Compound, Symmetry, System, Functional, Remark, Result, experiment
La2AsBi, R-3m, "(11-20) surface, 8.9 Å film", HSE06, doubtful: it includes the strain energy of another functional's geometry, surface energy per unit area 1.0 J/m2, -
TaNbN, "P-3m1, #164", "(10-10) surface, 10.7 Å film", HSE06, -, calculated band gap E_g 0.0 eV, -
CsCdAs, "P4/nmm, #129", "(100) surface, 11.5 Å film", LDA, -, ionization potential (IP) 2.8 eV, -
Al2SiTe, "I-42d, #122", -, PET-OMAD-S (machine-learned potential), -, Voigt–Reuss–Hill shear modulus 26.39 GPa; aggregate Young's modulus Y (VRH) 68.03 GPa; stiffness matrix element C11 77.37 GPa; stiffness matrix element C12 42.48 GPa; stiffness matrix element C13 41.17 GPa; stiffness matrix element C33 78.72 GPa, -
RuIr2Co, I4/mmm, -, PBEsol, -, min. optical phonon freq. at Γ (imag. as negative) 142.0 cm⁻¹, -
RbMn3Cr2S8, "C2/m, #12", -, r2SCAN, -, average DOS within approximately ±0.4 eV of the Fermi level 0.399 states/eV per atom; spin polarisation in the vicinity of the Fermi level 31.61 %; largest atomic spin magnetic moment 3.631 Bohr magnetons, -
Ta8Zn, -, "thin (110)-oriented layer, about 14 Å thick, with Nb for the outermost Ta", HSE06, -, calculated band gap E_g 0.0 eV, -
LiSH, "Ama2, #40", -, HSE06, -, cell volume per atom 16 Å³/atom, volume 15.90 Å³/atom (diffraction)
InGaS3, "Cmc21, #36", "two-dimensional crystal, 1 layer", HLE17, -, ionization potential (IP) 8.5 eV, -
GdH3, P-3c1, "neutral H vacancy (5-fold site), 24-atom cell", HISS, -, average DOS within approximately ±0.4 eV of the Fermi level 0.037 states/eV per atom; M_tot per cell 43 Bohr magnetons; largest atomic spin magnetic moment 6.946 Bohr magnetons, -
BaPd2GaSb, "P4/nmm, #129", -, PET-OMAD-S (machine-learned potential), without LO-TO splitting, ω_max(Γ) 183 cm⁻¹, -
NbMnIrAl, "F-43m, #216", -, r2SCAN, -, bulk modulus B 242 GPa, -
NaCN phase III, -, "oxygen at the nitrogen position (ON), 1 in 16", r2SCAN0, -, calculated widest DOS gap near the Fermi level E_F 4.605 eV; calculated E_LUMO − E_HOMO 2.929 eV; M_tot per cell 1 Bohr magnetons; largest atomic spin magnetic moment 0.215 Bohr magnetons, -
ZrCu2Zn10, P-1, "Mg substituting for Zn (10-fold site), 1 in 20", HSE06, -, substitution energy E_sub 0.5 eV, -
SiP, "R-3m, #166", "two-dimensional crystal, 1 layer", mTASK, -, ionization potential (IP) 6.2 eV, -
skutterudite BaPt4Ge12, -, "aluminum at the germanium position (AlGe), 8.33% Al", vdW-DF3-opt2, -, average DOS within approximately ±0.4 eV of the Fermi level 0.452 states/eV per atom, -